Calculated properties

optB86b-vdW gives pyrite-type nickel disulfide (Pa-3) an elastic constant C33 of 158 GPa, an elastic constant C44 of 56.7 GPa and an elastic constant C66 of 56.7 GPa. Experimentally, AgBr (Fm-3m) has a C44 of 7.28 GPa (rock salt, single crystal). OFR2 gives rock-salt silver bromide (Fm-3m) an elastic constant C33 of 74.0 GPa, an elastic constant C44 of 6.5 GPa and an elastic constant C66 of 6.5 GPa. Experiment gives Cr2O3 (R-3c) a C33 of 362 GPa (eskolaite, 298 K) and a C44 of 159 GPa (single crystal). r²SCAN0 gives Cr2O3 (R-3c) an elastic constant C33 of 393 GPa, an elastic constant C44 of 172 GPa and an elastic constant C66 of 122 GPa. Experimentally, Rh (Fm-3m) has a C44 of 184 GPa (fcc, 300 K). OFR2 predicts that rhodium metal has an elastic constant C33 of 461 GPa, an elastic constant C44 of 202 GPa and an elastic constant C66 of 202 GPa. BLYP gives niningerite (magnesium sulfide) an elastic constant C33 of 119 GPa, an elastic constant C44 of 55.3 GPa and an elastic constant C66 of 55.3 GPa. vdW-DF2 predicts that tetragonal IrNb (P4/mmm) has an elastic constant C33 of 364 GPa, an elastic constant C44 of 105 GPa and an elastic constant C66 of 38.9 GPa. Experiment gives HgTe (F-43m) a C44 of 21.23 GPa (single crystal, 298 K). B3LYP predicts that HgTe (F-43m) has an elastic constant C33 of 44.7 GPa, an elastic constant C44 of 20.5 GPa and an elastic constant C66 of 20.5 GPa. HSE predicts that AlTa2C MAX phase (P6_3/mmc) has an elastic constant C33 of 353 GPa, an elastic constant C44 of 166 GPa and an elastic constant C66 of 108 GPa. As measured, Sr2RuO4 (I4/mmm) has a C33 of 257.2 GPa (tetragonal layered perovskite, single crystal, 4 K, resonant ultrasound spectroscopy), a C44 of 65.7 GPa (300 K, resonant ultrasound spectroscopy) and a C66 of 65.5 GPa (tetragonal layered perovskite, single crystal, 4 K, resonant ultrasound spectroscopy). HSEsol predicts that layered perovskite distrontium ruthenate has an elastic constant C33 of 281 GPa, an elastic constant C44 of 65.1 GPa and an elastic constant C66 of 59.2 GPa. In experiments on LiNbO3 (R3c), the C33 is 242.4 GPa (single crystal), the C44 is 60 GPa (single crystal, constant field) and the C66 is 72.977 GPa (single crystal, constant electric field, ultrasonic). PBE0 gives ferroelectric lithium niobate an elastic constant C33 of 243 GPa, an elastic constant C44 of 56.0 GPa and an elastic constant C66 of 72.8 GPa. r²SCAN0 predicts that orthorhombic Co2Sr2O5 (Ima2) has an elastic constant C33 of 217 GPa, an elastic constant C44 of 58.8 GPa and an elastic constant C66 of 68.7 GPa. In experiments on FeAl2O4 (Fd-3m), the C44 is 133.5 GPa (single crystal, MHz ultrasonics). vdW-DF3-opt2 gives FeAl2O4 (Fd-3m) an elastic constant C33 of 250 GPa, an elastic constant C44 of 106 GPa and an elastic constant C66 of 106 GPa. In experiments on Gd (P63/mmc), the C33 is 71.9 GPa (α, hcp, single crystal, 298 K, adiabatic) and the C44 is 20.7 GPa (hcp, single crystal, 298 K). vdW-DF2 gives hcp gadolinium an elastic constant C33 of 66.9 GPa, an elastic constant C44 of 18.0 GPa and an elastic constant C66 of 19.7 GPa. In the lab, GaSb (F-43m) shows a C44 of 43.3 GPa (cubic, 298 K). DFT-LDA gives gallium antimonide an elastic constant C33 of 86.6 GPa, an elastic constant C44 of 42.5 GPa and an elastic constant C66 of 42.5 GPa. r²SCAN+rVV10 predicts that scheelite-type PWO has an elastic constant C33 of 104 GPa, an elastic constant C44 of 27.1 GPa and an elastic constant C66 of 44.9 GPa. GGA-PBE gives orthorhombic lithium metagermanate (Cmc2_1) an elastic constant C33 of 127 GPa, an elastic constant C44 of 50.6 GPa and an elastic constant C66 of 35.8 GPa. r²SCANh gives chalcopyrite ZnGeAs2 (I-42d) an elastic constant C33 of 113 GPa, an elastic constant C44 of 58.9 GPa and an elastic constant C66 of 57.6 GPa. Experimentally, ReB2 (P63/mmc) has a C33 of 1023 GPa (hexagonal ReB2 type, 295 K, resonant ultrasound spectroscopy), a C44 of 269 GPa (hexagonal ReB2 type, 295 K, resonant ultrasound spectroscopy) and a C66 of 241 GPa (hexagonal ReB2 type, 295 K, resonant ultrasound spectroscopy). DFT-LDA predicts that hexagonal ReB2 (P63/mmc) has an elastic constant C33 of 1097 GPa, an elastic constant C44 of 285 GPa and an elastic constant C66 of 254 GPa. revPBE gives RbTiO(PO4) (Pna21) an elastic constant C33 of 125 GPa, an elastic constant C44 of 45.9 GPa and an elastic constant C66 of 40.3 GPa. In the lab, PbTe (Fm-3m) shows a C44 of 13.43 GPa (altaite, 298 K). vdW-DF-cx gives rock-salt lead telluride an elastic constant C33 of 126 GPa, an elastic constant C44 of 13.9 GPa and an elastic constant C66 of 13.9 GPa. As measured, Re (P63/mmc) has a C33 of 683.5 GPa (hexagonal, single crystal, 298 K), a C44 of 163 GPa (hcp, single crystal) and a C66 of 171.4 GPa (hexagonal, single crystal, 298 K). vdW-DF2 predicts that hcp rhenium (P6_3/mmc) has an elastic constant C33 of 566 GPa, an elastic constant C44 of 130 GPa and an elastic constant C66 of 146 GPa. rev-vdW-DF2 gives orthorhombic CaZrO3 (Pnma) an elastic constant C33 of 257 GPa, an elastic constant C44 of 80.7 GPa and an elastic constant C66 of 92.0 GPa. In experiments on TlCl (Pm-3m), the C44 is 7.69 GPa (cubic, single crystal, 298 K). r²SCAN gives TlCl (Pm-3m) an elastic constant C33 of 47.2 GPa, an elastic constant C44 of 9.5 GPa and an elastic constant C66 of 9.5 GPa. GGA-PBEsol predicts that MgCu2-type cerium dialuminide has an elastic constant C33 of 169 GPa, an elastic constant C44 of 40.4 GPa and an elastic constant C66 of 40.4 GPa.